[rev-vdW-DF2] NaH (Fm-3m, cubic): volume = 13.5 Å³ per atom; vs measured: volume 14.53 Å³/atom (diffraction)
[PBE+D3(BJ)] Cu2Cs6SO (P-3m1, trigonal): volume = 46.3 Å³ per atom
[DFT (LDA)] ordered GaP0.5As0.5 (P3m1, trigonal): volume = 21.2 Å³ per atom
[DFT-PBEsol] MoFe (Pm-3m, cubic): volume = 13.1 Å³ per atom
[r2SCAN+D3(BJ)-ATM] ordered Sc0.5Al0.5N (P4/mmm, tetragonal): volume = 9.9 Å³ per atom
[DFT-PBEsol] ordered In0.5Ga0.5P (Pmn2_1, orthorhombic): volume = 22.6 Å³ per atom
[optB88-vdW] SnGeSe2S2 (P2/m, monoclinic): volume = 23.7 Å³ per atom
[PET-OMat-S (machine-learned potential)] ordered In0.75Ga0.25N (P3m1, trigonal): volume = 15.0 Å³ per atom